Benchmark for antiperovskite Mn3InC (Pm-3m)

Lattice constant a
- calculated, DFT (PBE): 3.943 Å
- experiment: 3.997 Å (room-temperature powder XRD)